Computed values

We ran TASK on orthorhombic BaAl₂Te₂Se₂ (No. 30) and found that its theoretical minimum direct energy gap is 3.824 eV.
When triclinic Ag₂HgBr₂I₂ (No. 1) (biaxially strained by +1.5% in the (010) plane) is calculated with DFT-HSE06, the theoretical minimum direct energy gap is 2.299 eV.
When trigonal Pb₂P₂Te₅ (No. 164) is calculated with sX-LDA, the theoretical minimum direct energy gap is 0.438 eV.
When orthorhombic Au₂SnS₂Se (No. 36) is calculated with DFT-r2SCAN, the theoretical minimum direct energy gap is 1.671 eV.
When Na3Sr3P2Sb (P-62m) is calculated with DFT-HSE06, the theoretical minimum direct energy gap is 1.542 eV.
We ran DFT-r2SCAN on monoclinic Rb₂HOBr (No. 11) (under uniaxial strain of +0.5% in the [001] direction) and found that its theoretical minimum direct energy gap is 4.061 eV.
We ran DFT-HSE06 on Rb2K3AgO2Te (Pmm2) and found that its theoretical minimum direct energy gap is 2.625 eV.
When orthorhombic Cu₂ZnHfS₂Te₂ (No. 42) (pressure: 4 GPa) is calculated with HISS, the theoretical minimum direct energy gap is 1.752 eV.
Experimentally, TiO2 (anatase, I41/amd) has a smallest direct gap of 3.98 eV (experiment quoted from earlier work). When orthorhombic TiO₂ (No. 72) is calculated with DD-r²SCANH, the theoretical minimum direct energy gap is 6.741 eV.
We ran DFT-PBEsol on orthorhombic BaCu₂HfS₄ (No. 23) (under uniaxial strain of -1.2% in the [100] direction) and found that its theoretical minimum direct energy gap is 1.457 eV.
When monoclinic KRbBi₂S₄ (No. 5) is calculated with DFT-HSE06, the theoretical minimum direct energy gap is 2.597 eV.
We ran N12 on trigonal Ba₂ZnF₆ (No. 164) (under uniaxial strain of +1.5% in the [0001] direction) and found that its theoretical minimum direct energy gap is 6.474 eV.
In experiments on GaP0.5As0.5 (alloy, F-43m), the smallest direct gap is 2.04 eV (polycrystal, 1e+17 carriers per cm³, 300 K, electroreflectance). When trigonal Ga₂PAs (No. 156) (biaxially strained by +1% in the (0001) plane) is calculated with WC, the theoretical minimum direct energy gap is 0.647 eV.
We ran DFT-HSE06 on InGaAl2Sb4 (Pmm2) and found that its theoretical minimum direct energy gap is 1.254 eV.
We ran DFT-HSE06 on orthorhombic CdHg₃ZnSe₅ (No. 44) (pressure: 8 GPa) and found that its theoretical minimum direct energy gap is 0.785 eV.
As measured, La2O3 (C-form, Ia-3) has an optical gap of 5.6 eV (film, onset of strong absorption, UV absorption edge). We ran r²SCAN+D3(BJ)-ATM on A-La₂O₃ (under uniaxial strain of -3% in the [112̄0] direction) and found that its theoretical minimum direct energy gap is 4.352 eV.